First-principles data

## LiBi [P4/mmm]
DFT-PBE results
remark: without LO-TO splitting
maximum zone-center phonon frequency (no LO-TO splitting): 260 cm-1

## MoVSi2 [#47]
DFT-PBE results
remark: without LO-TO splitting
maximum zone-center phonon frequency (no LO-TO splitting): 406 cm-1

## B1 AlAs
GFN1-xTB (tight binding) results
remark: without LO-TO splitting
maximum zone-center phonon frequency (no LO-TO splitting): 230 cm-1
measured: AlAs (zinc blende, F-43m): highest zone-centre phonon = 363 cm⁻¹ (Raman)

## RuSe2 [#58]
DFT-PBE results
remark: without LO-TO splitting
maximum zone-center phonon frequency (no LO-TO splitting): 272 cm-1

## PdCd3 [Pm-3m], +1.5% uniaxial strain along [001]
PET-OMAD-S (machine-learned potential) results
remark: without LO-TO splitting
maximum zone-center phonon frequency (no LO-TO splitting): 171 cm-1

## MgGaCH [#123], lattice parameters set to MgAlCH values
DFT-PBEsol results
remark: without LO-TO splitting
maximum zone-center phonon frequency (no LO-TO splitting): 847 cm-1

## AlInCu2O4 [#10]
DFT-PBEsol results
remark: without LO-TO splitting
maximum zone-center phonon frequency (no LO-TO splitting): 702 cm-1

## Ti2Ge2TeO [#99]
MACE-MPA-0 (machine-learned potential) results
remark: without LO-TO splitting
maximum zone-center phonon frequency (no LO-TO splitting): 395 cm-1

## hcp Fe, (10-10) plane strained biaxially by +2.25%
DFT-PBE results
remark: doubtful; without LO-TO splitting
maximum zone-center phonon frequency (no LO-TO splitting): 281 cm-1

## ZrSe2 [#164], -1% strain applied along the [1-100] axis
MACE-MPA-0+D3(BJ) (machine-learned potential) results
remark: without LO-TO splitting
maximum zone-center phonon frequency (no LO-TO splitting): 229 cm-1

## ZnCdS2 [#115], -3% strain applied along the [100] axis
Stillinger-Weber (force field) results
remark: without LO-TO splitting
maximum zone-center phonon frequency (no LO-TO splitting): 457 cm-1

## VWS4, two-dimensional (2D) nanosheet
DFT-PBE results
remark: without LO-TO splitting
maximum zone-center phonon frequency (no LO-TO splitting): 412 cm-1

## CaHCl [#194]
PET-OMAD-S (machine-learned potential) results
remark: without LO-TO splitting
maximum zone-center phonon frequency (no LO-TO splitting): 1125 cm-1

## Ga3Ti [#221], lattice parameters set to ScGa3 values
PET-OMat-S (machine-learned potential) results
remark: without LO-TO splitting
maximum zone-center phonon frequency (no LO-TO splitting): 191 cm-1

## PtTe2 [#164]
PBE+D3(BJ) results
remark: without LO-TO splitting
maximum zone-center phonon frequency (no LO-TO splitting): 170 cm-1

## ZrGeSi2O8 [#156]
rigid-ion Morse (force field) results
remark: without LO-TO splitting
maximum zone-center phonon frequency (no LO-TO splitting): 1161 cm-1

## BiAgPCl, two-dimensional (2D) nanosheet, isotropic in-plane strain of +2%
DFT (LDA) results
remark: without LO-TO splitting
maximum zone-center phonon frequency (no LO-TO splitting): 296 cm-1

## HInO2 [Pmn21], -3.6% biaxial strain in the (001) plane
DFT-PBE results
remark: without LO-TO splitting
maximum zone-center phonon frequency (no LO-TO splitting): 2084 cm-1

## Pb4TeSe3 [#221], -2.4% strain applied along the [111] axis
PET-MAD-S 1.6 (machine-learned potential) results
remark: without LO-TO splitting
maximum zone-center phonon frequency (no LO-TO splitting): 89 cm-1

## PbSnO2, sheet
DFT-PBE results
remark: without LO-TO splitting
maximum zone-center phonon frequency (no LO-TO splitting): 479 cm-1

## Zn3HgMgS5 [#160]
PW91 results
remark: without LO-TO splitting
maximum zone-center phonon frequency (no LO-TO splitting): 387 cm-1

## WS3 [P4/nmm]
DFT-PBEsol results
remark: without LO-TO splitting
maximum zone-center phonon frequency (no LO-TO splitting): 537 cm-1

## Cs2Ca2Cl5Br [Cmmm]
rev-vdW-DF2 results
remark: without LO-TO splitting
maximum zone-center phonon frequency (no LO-TO splitting): 267 cm-1

## HfGe [F-43m], on the lattice of PbGe
DFT-PBE results
remark: without LO-TO splitting
maximum zone-center phonon frequency (no LO-TO splitting): 155 cm-1